Computed values

Within perturbation theory (r²SCAN), spinel CdGa2O4 (Fd-3m) (temperature: 300, bands: hse06, carriers: electrons, doping: 19) is found to have an ion-clamped dielectric constant passed to AMSET of 4.1. Within HSE06+D3, GaSeCl (P3m1) is found to have a total magnetic moment per atom of 0.00 Bohr magnetons per atom. Ru2Y5O12 (C2/m) was studied in r2SCAN meta-GGA, where its total magnetic moment per atom equals 0.00 Bohr magnetons per atom. CrLi2O3 (Fddd) was studied in r²SCAN+U, where its E_form equals -2.20 eV atom⁻¹. Within HSE06 hybrid DFT, MgLa2B2O7 (P-421m) is found to have a volume per atom of 11.8 A^3/atom. strontium metatantalate (SrTa2O6) (P4/mmm) was studied in G0W0 from r²SCAN, with spin-orbit coupling where it matters, averaged at 300 K, over all directions, where its G0W0 avg. electron mass m* equals 0.44 m_e. ReTeS (F-43m) was studied in r²SCAN+rVV10, where its volume per atom equals 21.3 A^3/atom. In experiments on it, the volume is 21.19 Å³/atom (diffraction). Within r2SCAN meta-GGA, Sc2SiBSe(10-14) surface (P63/mmc) is found to have a vacuum work function of 3.83 eV. ordered Ge0.75Si0.25 (P-4m2) was studied in r2SCAN meta-GGA, where its r2SCAN electron-phonon coupling constant λ at a doping of 0.1 electrons per atom equals 0.43, its ω_log (r2SCAN, electron doping of 0.1 e/atom) equals 15.3 meV, its anisotropic Tc at a doping of 0.1 electrons per atom (r2SCAN) equals 0.9 K and its Tc at 0.1 e/atom electron doping (r2SCAN) equals 0.8 K. Within HSE06 hybrid DFT, LaAgSn2P4S12 (P1) is found to have a computed Eg (direct) of 2.77 eV and a computed band gap with SOC of 2.66 eV. Zr6AsS4 (C2/m) (wavelength: 633, thickness: 10) was studied in r2SCAN meta-GGA, where its minimum ħω_p over polarizations equals 1.98 eV, its second-largest principal plasma energy ħω_p as a fraction of the largest equals 0.71, its reflectivity at 633 nm equals 52 %, its −ε′/ε″ (633 nm) equals 0.06, its CIE 1976 lightness (L*) equals 74 and its a* equals 1. Within r2SCAN meta-GGA, Ca2Rb10O7 (C2) is found to have a computed E_gap of 1.61 eV. Sn5Co2 (C2/c) was studied in r2SCAN meta-GGA, where its E_form equals 0.18 eV atom⁻¹. ordered AgInTe1.5S0.5 (C2) was studied in HSE06 hybrid DFT, where its computed Eg (direct) equals 1.06 eV. Within r²SCAN+rVV10, V7SbO20(-111) surface (P1) is found to have a surface energy σ of 0.50 J/m2. Within phonons at Γ and the response to a field (r²SCAN+rVV10), In4Bi2S9 (P21/m) is found to have a static relative permittivity supplied to AMSET of 29.8 and an effective polar phonon energy of 23 meV. Within r²SCAN, for the best-conducting or the mean polarisation, K12WO6 (R-3) is found to have an Epl of the lowest plasmon mode (best-conducting or average polarization) of 2.26 eV. HgMg2(11-20) surface (P6222) was studied in r2SCAN meta-GGA, where its vacuum work function equals 3.85 eV. Within r2SCAN meta-GGA, V2SiO5 (P-1) is found to have a first-step gravimetric water uptake from ice, relative to the starting solid of 8.6 %. Within r²SCAN+rVV10, for the best-conducting or the mean polarisation, Zr2MgN3 (P-3m1) is found to have a threshold energy for interband transitions to give ε″ = 1 (most conductive or averaged polarisation) of 1.38 eV. Within AMSET without the carriers' screening of phonons (r²SCAN's bands fitted to HSE06's, with spin-orbit coupling), TlCuO (I-4m2) (temperature: 600, bands: hse06, carriers: electrons, doping: 19) is found to have an AMSET thermopower at n = 10¹⁹ cm⁻³ and T = 600 K of -369 uV/K, an AMSET power factor at 600 K and optimal electron doping of 6.9 μW/(cm K²), an n-type PF_max at 600 K (AMSET, best axis) of 17.3 μW/(cm K²), a thermoelectric power factor (PF) anisotropy ratio, best/worst axis, with electron doping optimised for the best axis (AMSET, T = 600 K) of 6.5 and a ZT at optimal n-type doping (T = 600 K, assumed κL) of 0.30. lithium aluminum disulfide (LiAlS2) (I-42d) (temperature: 300) was studied in HSE06 hybrid DFT, where its κL along c at room temperature (HSE06, phonon BTE) equals 25.24 W m-1 K-1. Within derived from Berry phases for the Born charges (r²SCAN+U), wolframite-type FeVO4 (P2/c) is found to have a max. principal BEC of V of 7.67 e. Be4CuO4F (R-3m) was studied in r²SCAN+U, where its volume per atom equals 7.8 A^3/atom.